Simulation summary

At the HSE06 hybrid DFT level, ZrPdGa [#194] (remark: without LO-TO splitting) shows a highest zone-center phonon of 256 cm-1.
At the MACE-MPA-0 (machine-learned potential) level, BaLaN [#129] (remark: without LO-TO splitting) shows a highest zone-center phonon of 354 cm-1.
At the DFT (PBEsol) level, SrZrN2 [#166] (remark: without LO-TO splitting) shows a highest zone-center phonon of 586 cm-1.
According to rVV10, TaCoTe5 [#63] (remark: without LO-TO splitting) has a highest zone-center phonon of 226 cm-1.
At the MACE-MPA-0 (machine-learned potential) level, Na2NiCl5 [#107] (remark: doubtful: it relaxed to a cell whose proportions differ from the given one's by over 8%; without LO-TO splitting) shows a highest zone-center phonon of 325 cm-1.
At the SevenNet-0 (machine-learned potential) level, Nb5Mn4Ru [#123] (remark: without LO-TO splitting) shows a highest zone-center phonon of 266 cm-1.
At the HSE06 hybrid DFT level, WRu3CoSi5 [#99] (remark: without LO-TO splitting) shows a highest zone-center phonon of 472 cm-1.
According to r2SCAN+D3(BJ), C28H20F4N6 [P21/m] (remark: doubtful: the cell isn't fully relaxed; without LO-TO splitting) has a highest zone-center phonon of 3518 cm-1.
At the DFT (PBEsol) level, V2Cu3Pd3 [#69] (remark: without LO-TO splitting) shows a highest zone-center phonon of 262 cm-1.
According to MACE-MPA-0 (machine-learned potential), NiFe6Ge6 [#71] (remark: without LO-TO splitting) has a highest zone-center phonon of 317 cm-1.
According to HSE06+D3(BJ), C2H3N [P21/c] (at 3 GPa) (remark: without LO-TO splitting) has a highest zone-center phonon of 3184 cm-1. As measured, C2H3N (P21/c) at ambient pressure has a highest zone-centre phonon of 3000 cm⁻¹ (81 K, infrared transmission).
According to MACE-MPA-0 (machine-learned potential), CoNi3Pd2 [#156] (remark: without LO-TO splitting) has a highest zone-center phonon of 258 cm-1.
At the DFT-LDA level, Ag2PdO2 [#71] (under biaxial strain of -1% in the (010) plane) (remark: without LO-TO splitting) shows a highest zone-center phonon of 509 cm-1.
According to PET-OMat-S (machine-learned potential), TiIn3C3 [#194] (remark: without LO-TO splitting) has a highest zone-center phonon of 683 cm-1.
At the PET-OMat-S (machine-learned potential) level, Y5AgIn4 [#123] (remark: without LO-TO splitting) shows a highest zone-center phonon of 140 cm-1.
At the PET-OMAD-S+D3(BJ) (machine-learned potential) level, C10H6O6 [C2/c] (at 6 GPa) (remark: without LO-TO splitting) shows a highest zone-center phonon of 3259 cm-1.